Calculated properties

Within PBE, the indium gallium aluminum phosphide InGa3Al2P6 (Cm) (+2.4% (100) biaxial strain) is found to have a computed min. direct gap of 1.065 eV.
Within PET-OMat-S (machine-learned potential), the Fe-Pd-Ni-Al compound FePd3Ni3Al (P-4m2) is found to have a modulus of rigidity (Hill average) of 63.07 GPa, a Hill Young's modulus EH of 166.3 GPa, a stiffness matrix element C11 of 196.4 GPa, a stiffness matrix element C12 of 130.7 GPa, a stiffness matrix element C13 of 128.4 GPa and a stiffness matrix element C33 of 204.8 GPa.
the Ta-W-Mo compound TaW6Mo (P2/m) (+2% (001) biaxial strain) was studied in PBEsol, where its lattice parameter along the a axis equals 2.797 Å, its unit-cell edge length b equals 4.566 Å, its unit cell dimension c equals 10.21 Å, its density equals 17.63 g/cm³, its nearest-neighbor distance averaged over all atoms equals 2.692 Å and its shortest Ta nearest-neighbour distance equals 2.740 Å.
the Mg-Cd compound Mg3Cd (Pm-3m) was studied in CHGNet 0.3.0 (machine-learned potential) (remark: without LO-TO splitting), where its top zone-centre optical mode equals 177 cm⁻¹.
the scandium indium aluminum nitride Sc2InAl2N5 (R-3m) (uniaxial [0001] strain of +2%, laterally clamped) was studied in LDA, where its computed min. direct gap equals 2.085 eV.
Within PBE+D3(BJ), ZnNSe3 (C2/m) (remark: doubtful) is found to have a ΔHf of 0.26 eV per atom.
Within MACE-MPA-0 (machine-learned potential), lead(II) chloride (Fm-3m) (uniaxial strain ∥ [110]: -3%) is found to have an E_strain of 1.929 meV/atom and a stress along the uniaxial loading direction (positive for tension) of -0.693 GPa.
Within HSE06@PBE, a two-dimensional structure of gallium(II) sulfide is found to have an ionization potential of 6.80 eV.
the cadmium zinc telluride CdZnTe2 (P-4m2) (-1% (001) biaxial strain) was studied in PBE, where its frequency of the lowest Γ-point optical mode (negative values denote imaginary frequencies) equals 45.84 cm⁻¹.
Within r2SCAN, Ti4Si3Ge (P2/m) (+2% biaxial strain in the (100) plane, other dimensions held) is found to have a nearest-neighbor distance averaged over all atoms of 2.665 Å, a shortest Si nearest-neighbour distance of 2.641 Å and a longest Si bond length in the first coordination shell of 3.031 Å.
ScAu2 (I4/mmm) was studied in r2SCAN, where its frequency of the lowest Γ-point optical mode (negative values denote imaginary frequencies) equals 92.02 cm⁻¹.
Within PET-OMat-S (machine-learned potential), the Ni-Al compound NiAl2 (C2/m) is found to have a mean atomic volume of 13.5 A^3/atom.
Within PBE, the copper indium aluminum oxide Cu2InAlO4 (P-31m) is found to have a hole effective mass mh* harmonically averaged over directions of 3.374 m_0 and an energy relative to the P-3m1 ordering of -50.84 meV/atom.
Within r2SCAN+rVV10, Hg2PF (R3m) is found to have a computed energy gap of 0.00 eV.
Within r2SCAN, InGa2Al3N6 (Cm) (+1% uniaxial strain along [001]) is found to have a computed energy gap of 2.40 eV.
Zn2SnSiO6 (R3) was studied in MACE-MPA-0 (machine-learned potential) (remark: without LO-TO splitting), where its top zone-centre optical mode equals 735 cm⁻¹.
Ru2Cl3Br3 (Amm2) was studied in rev-vdW-DF2, where its computed energy gap equals 0.00 eV.
the cadmium mercury telluride CdHg3Te4 (P-4m2) (strained +1.5% in shear between [100] and [001]) was studied in Stillinger-Weber (force field) (remark: without LO-TO splitting), where its top zone-centre optical mode equals 193 cm⁻¹.
YScSi2O7 (C2/c) (C2 site ordering, fraction of unlike pairs = 33%) was studied in PBE (remark: doubtful), where its hole effective mass mh* harmonically averaged over directions equals 2.916 m_0.
Within r2SCAN, magnesium cobaltite (Pmmn) (-2.4% (100) biaxial strain) is found to have an average electron effective mass of 1.19 m_0.
Within SevenNet-0 (machine-learned potential), cubic germanium monosulfide (Fm-3m) is found to have a mean atomic volume of 20.2 A^3/atom. Measurements on GeS (Pnma) find a volume of 20.48 Å³/atom (diffraction).
α-quartz germania (P3_221) (+0.75% (11-20) biaxial strain) was studied in PBE, where its relative change in the (11-20) interplanar spacing equals -0.561 %.
Within PBEsol, SnHfO3 (Pm-3m) (at 3 GPa) (remark: without LO-TO splitting) is found to have a top zone-centre optical mode of 618 cm⁻¹.
Within PBEsol, GaAl5N3P3 (Cm) (+1% (001) biaxial strain) is found to have a longest P bond length in the first coordination shell of 2.438 Å and a relative change in the (001) interplanar spacing of -0.781 %.